First-principles data

compound, space group, theory, volume [Å³ per atom], measured
Ca4ZnO5, I4/m, PET-MAD-S 1.6 (machine-learned potential), 13.0, -
In3GaAs2Sb2, Pmm2, PBEsol, 29.9, -
CdHgSTe, R3m, Stillinger-Weber (force field), 29.1, -
Hf2TaNbN4, Pmm2, r2SCAN, 11.1, -
TiNbSi4, F222, PET-MAD-S 1.6 (machine-learned potential), 14.2, -
ZrTiGe2Si2, F222, PET-MAD-S 1.6 (machine-learned potential), 16.3, -
ScGa3O6, P1, r2SCAN, 10.6, -
Cd5HgS6, Cm, PBE, 26.3, -
PtCoO2, R-3m, r2SCAN, 10.3, -
NiAg3In2, Pm, PET-OMat-S (machine-learned potential), 18.0, -
Y3ScB8, P6/mmm, PBEsol, 11.3, -
Ni3PdGe2Si2, Pm, PET-OMat-S (machine-learned potential), 13.6, -
Hf3CN2, P-3m1, PET-OMAD-S (machine-learned potential), 11.7, -
Pt9GaSn2, P-3m1, PBEsol, 15.6, -
ZnCdNi4O8, F-43m, LDA, 9.9, -
rocksalt sodium hydride, -, PET-MAD-S 1.6+D3(BJ) (machine-learned potential), 13.1, volume = 14.53 Å³/atom (diffraction)